DFT results

compound & space group & system & theory & remark & result & expt. \\
\hline
1T-VSe2 & P-3m1 & -1.6% biaxial strain in the (0001) plane & r²SCAN+D3(BJ) & - & ε$_⊥$ (normal to the (0001) plane) 1.393 % & - \\
tetragonal Ru$_4$NiAu & P4/mmm & - & AM05+SOC & doubtful & net magnetization 0.06 μ_B/atom & - \\
tetragonal LuTi$_2$Al$_4$ & I4/mmm & - & HSE06 & - & volume per atom 17.9 Å³ per atom & - \\
orthorhombic Cs$_2$H$_4$AsP & Imm2 & - & r²SCAN-L & - & formation energy -0.36 eV atom⁻¹ & - \\
tetragonal XeF$_2$ & I4/mmm & - & HSE06+D3 & - & volume per atom 23.0 Å³ per atom & - \\
β1-Cu3Al & Fm-3m & +2% biaxial strain in the (111) plane & HSE06 & - & volume per atom 12.9 Å³ per atom & - \\
orthorhombic BeMg$_2$O$_3$ & Imm2 & - & r²SCAN & without LO-TO splitting & maximum zone-center phonon frequency (no LO-TO splitting) 732 cm-1 & - \\
tetragonal NbIrAl$_2$ & P4/mmm & - & SCAN & doubtful: it includes the strain energy of another functional's geometry & formation energy -0.82 eV atom⁻¹ & - \\
trigonal AlBP$_2$ & P3m1 & at 10 GPa & LDA & - & calculated direct band gap 1.504 eV & - \\
hexagonal Mg$_2$CoSn & P6$_3$/mmc & - & PBEsol & - & volume per atom 17.9 Å³ per atom & - \\
tetragonal Cs$_4$BaSr$_3$Bi$_4$ & I$\bar{4}$2m & +1.6% biaxial strain in the (001) plane, other dimensions held & HSE06 & - & lowest zone-center optical phonon frequency (negative if imaginary) 21.49 cm-1 & - \\
MoV2S6 & R-3 & - & rVV10 & - & cell parameter a 5.604 Å; length of lattice vector c 17.72 Å; mass density 4.034 g/cm^3; ⟨d$_{NN}$⟩ 2.383 Å; minimum first-shell coordination distance d$_{min}$ of Mo 2.434 Å; longest Mo bond length in the first coordination shell 2.434 Å & - \\
cubic NbNi$_5$ & F$\bar{4}$3m & at 6 GPa & PET-OMat-S (machine-learned potential) & - & volume per atom 11.6 Å³ per atom & - \\
monoclinic La$_2$Ga$_2$TeSe$_3$ & Pm & - & PBEsol & - & lowest zone-center optical phonon frequency (negative if imaginary) 59.94 cm-1 & - \\
trigonal SrPbCu$_2$O$_2$Te$_2$ & P3m1 & - & r²SCAN+rVV10 & - & formation energy -1.02 eV atom⁻¹ & - \\
orthorhombic In$_3$Ni$_2$ & Immm & - & HSE06 & - & volume per atom 18.2 Å³ per atom & In3Ni2 (P-3m1): volume 17.65 Å³/atom (diffraction) \\